First-principles data

Ca2InSbO6 [C2/m], -1.6% biaxial strain in the (100) plane / RS-DDH / theoretical band-gap energy: 4.78 eV [measured: unstrained Ca2InSbO6 (P21/c): band gap 4.5 eV (powder, diffuse reflectance)]
CsLiI2 [Immm, #71] / HSE06 / theoretical band-gap energy: 4.65 eV
MgGa2GeN4 [I-4, #82] / HSE06 / theoretical band-gap energy: 3.30 eV
LiCaCoH6 [F-43m, #216], -1% isotropic strain within the (110) plane / PBE0 / theoretical band-gap energy: 5.16 eV
MgCu2GeTe4 [I-42m, #121] / r2SCAN / theoretical band-gap energy: 0.36 eV
NiSn [P6/mmm, #191] / PBEsol / theoretical band-gap energy: 0.00 eV
Si2S3O [C2], +3% biaxial strain in the (010) plane, other dimensions held / PBEsol / theoretical band-gap energy: 3.20 eV
K4ZnSb2 [R-3m, #166] / HSE06 / theoretical band-gap energy: 1.45 eV
Ti2PdSi2 [P4/mbm, #127] / TPSS / theoretical band-gap energy: 0.00 eV
Mg4CuAg2 [R-3m, #166] / LDA (VWN) / theoretical band-gap energy: 0.00 eV
K2GeCl6 [I4/m], +3% shear strain between [100] and [001] / evGW@r2SCAN / theoretical band-gap energy: 5.69 eV
CsTlSiCl5Br [Imm2, #44] / r2SCAN / theoretical band-gap energy: 3.22 eV
BaPb3Ga4O10 [P1] / GW (G0W0 from r2SCAN) / theoretical band-gap energy: 3.78 eV
Pt4AgTiCu4 [Pmmm], at 10 GPa / PBEsol / theoretical band-gap energy: 0.00 eV
MgZn4S4Se [R3m, #160], lattice parameters set to CdZn4S4Se values / SCAN / theoretical band-gap energy: 2.20 eV
Mg2CdZnS4 [R3m] / LDA / theoretical band-gap energy: 0.86 eV